At the revPBE level, Al2NP [R3m, No. 160] shows a mean atomic volume of 15.4 A^3/atom.

At the PBE+D3(BJ) level, Ag2H2PCl [Pm, No. 6] shows a mean atomic volume of 17.4 A^3/atom.

Experimentally, PtTe2 (P-3m1) at ambient pressure has a volume of 24.43 Å³/atom (diffraction). At the r²SCAN+rVV10 level, 1T-PtTe2 (pressure: 1.5 GPa) shows a mean atomic volume of 24.3 A^3/atom.

According to PBEsol, Nb2TaHfC4 [C2/m, No. 12] (-3% (001) biaxial strain) has a mean atomic volume of 10.8 A^3/atom.

At the PBEsol level, Zn2SeTe [Pm] shows a mean atomic volume of 25.0 A^3/atom.

In experiments on unstrained Zn17La2 (R-3m), the volume is 16.89 Å³/atom (diffraction). According to PBE, Zn17La2 [R-3m, No. 166] (+1.5% axial strain in the [1-100] direction) has a mean atomic volume of 17.0 A^3/atom.

At the MACE-MPA-0+D3(BJ) (machine-learned potential) level, LN-type TiZnO3 shows a mean atomic volume of 10.4 A^3/atom.

At the PBE level, ordered Ta0.25Nb0.75N [P3m1, No. 156] shows a mean atomic volume of 13.2 A^3/atom.

According to PBEsol, Ti2Ta3C3Sn2 [P3m1, No. 156] has a mean atomic volume of 17.3 A^3/atom.

According to PBE, Pb2Si2CGe3 [Cmm2] has a mean atomic volume of 23.7 A^3/atom.

At the PBE+U level, Ir5Gd2B4 [Pbam, No. 55] shows a mean atomic volume of 13.5 A^3/atom.

According to r²SCAN+D3(BJ)-ATM, NbBiBa2O6 [P4/mmm, No. 123] (pressure: 7.5 GPa) has a mean atomic volume of 14.9 A^3/atom.

At the PBE level, Te3MoO12 [R-3, No. 148] shows a mean atomic volume of 12.8 A^3/atom.

At the rigid-ion Morse (force field) level, GeTiO4 [P312, No. 149] (-0.5% (0001) biaxial strain) (remark: doubtful) shows a mean atomic volume of 21.9 A^3/atom.

According to PBE, MnRuS4 [Cmmm, No. 65] (remark: not the ground state) has a mean atomic volume of 17.2 A^3/atom.

Measurements on NiSi (Pnma) find a volume of 12.09 Å³/atom (diffraction). At the SevenNet-l3i5 (machine-learned potential) level, epsilon-FeSi-type NiSi shows a mean atomic volume of 11.5 A^3/atom.

At the SevenNet-l3i5 (machine-learned potential) level, NiCu2Se3 [P-6m2, No. 187] (pressure: 1.5 GPa) shows a mean atomic volume of 19.3 A^3/atom.

At the PBEsol level, ScHfCu2 [P4/mmm] (+0.5% uniaxial strain along [100]) shows a mean atomic volume of 16.5 A^3/atom.

At the PBE level, ordered Si0.5Ge0.25Sn0.25 [P3m1, No. 156] shows a mean atomic volume of 25.2 A^3/atom.

According to PBE, NbWSe4 [Cmmm] has a mean atomic volume of 22.7 A^3/atom.

At the PBE+U level, Cr4Zn3CdO12 [Im-3, No. 204] shows a mean atomic volume of 10.2 A^3/atom.

At the MACE-MPA-0 (machine-learned potential) level, Ga6InSb7 [Imm2, No. 44] shows a mean atomic volume of 30.7 A^3/atom.

At the PBEsol level, B3PAs2 [Imm2, No. 44] (+0.8% (100) biaxial strain) shows a mean atomic volume of 13.1 A^3/atom.

At the PBE+D3(BJ) level, NbMoS4 [P-6m2] (+3% biaxial strain in the (0001) plane) shows a mean atomic volume of 18.9 A^3/atom.

According to PBE, In2TeS [R-3m] has a mean atomic volume of 26.9 A^3/atom.

According to GFN1-xTB (tight binding), ordered GaP0.25As0.75 [I-42m, No. 121] (-3% (001) biaxial strain) has a mean atomic volume of 22.8 A^3/atom.

As measured, WP2 (C2/m) at ambient pressure has a volume of 14.60 Å³/atom (diffraction). According to r2SCAN, monoclinic WP2 (pressure: 4.5 GPa) has a mean atomic volume of 14.4 A^3/atom.

According to PBEsol, Ti3SiO8 [P2/m, No. 10] has a mean atomic volume of 9.7 A^3/atom.

Experiment gives unstrained ScN (Fm-3m) a volume of 10.94 Å³/atom (diffraction). According to PBE, rock-salt ScN [Fm-3m] (-2.4% uniaxial strain along [110]) has a mean atomic volume of 11.3 A^3/atom.

At the PBE level, AlInO3 [R-3c, No. 167] shows a mean atomic volume of 10.3 A^3/atom.

At the PBEsol level, Zr2Hf2C3N [R3m, No. 160] (+2% axial strain in the [0001] direction) shows a mean atomic volume of 12.4 A^3/atom.

According to LDA, MgSn5O6 [P4mm, No. 99] (+2.25% (001) biaxial strain) has a mean atomic volume of 17.0 A^3/atom.